DFT results

According to MS-B86bl, CoGe in Pnma, orthorhombic (-3% equibiaxial strain in (010), other strain components zero) has a calculated band gap of 0.00 eV. Experiment gives unstrained CoGe (P213) a band gap of 0 eV (metallic, no gap).